First-principles data

[vdW-DF] LiZnH2 [P4/mmm]: average volume per atom = 9.8 Å3/atom
[SCAN] In [Fm-3m]: average volume per atom = 25.9 Å3/atom [measured: In (I4/mmm): volume = 26.14 Å³/atom (diffraction)]
[PET-MAD-S 1.6 (machine-learned potential)] Al1 F4 K1 [I4̄m2]: K0 = 27 GPa
[MACE-MPA-0 (machine-learned potential)] C1 S1 Si1 Zn1 [P3m1]: average volume per atom = 14.5 Å3/atom
[PBEsol] Al2 N4 Zn1 Zr1 [Pm], P = 6 GPa: unit cell dimension a = 5.249 Å, unit-cell edge length b = 3.246 Å, c-axis length = 5.427 Å, density = 4.787 g/cm3, average nearest-neighbor distance = 1.905 Å, shortest Zn–X distance (X in the first shell) = 1.984 Å
[GFN1-xTB (tight binding)] Al1 As2 Ga1 [P3m1], P = 1 GPa: average volume per atom = 22.5 Å3/atom
[SCAN] C1 Ge3 Si3 Sn1 [Cm], -1% [100] uniaxial strain: theoretical band-gap energy = 0.38 eV
[revPBE+D3(BJ)] Al1 Ga1 In2 S6 [P6̄m2], P = 3 GPa: directional harmonic mean hole mass ⟨1/mh*⟩⁻¹ = 0.849 m_e
[LDA] Ge1 O5 W1 [Pmma], +1.5% uniaxial deformation along [100], cell otherwise fixed (remark: doubtful): average DOS within approximately ±0.4 eV of the Fermi level = 0.165 states/eV per atom
[PBEsol] C1 Sn2 [Imma]: average volume per atom = 20.3 Å3/atom
[HSE06@PBE] Cd2 Se1 Te1 [R3m], (0001) in-plane biaxial strain of -1%: theoretical band-gap energy = 0.78 eV
[PBEsol] O6 Pb2 Ti1 [C222] (remark: doubtful): conduction-band effective mass = 1.74 m_e
[SevenNet-l3i5 (machine-learned potential)] Co1 Mo2 Ni1 P2 [P6̄2m], P = 1.5 GPa: average volume per atom = 12.2 Å3/atom
[PET-OMat-S (machine-learned potential)] C5 Ge1 Si4 Sn2 [Pm], -0.5% [100] uniaxial strain: average volume per atom = 13.8 Å3/atom
[PBEsol] delafossite CuInO₂ (remark: without LO-TO splitting): top zone-centre optical mode = 656 cm^-1 [measured: highest zone-centre phonon = 678 cm⁻¹ (3-layer polytype, powder, Raman)]
[PBEsol] Hf2 N5 Zr3 [C2/m], (010) in-plane biaxial strain of -2.4%: average DOS within approximately ±0.2 eV of the Fermi level = 0.306 states/eV per atom, strain energy Es = 23.56 meV per atom, average of the two in-plane principal stresses (tension taken as positive) = -13.95 GPa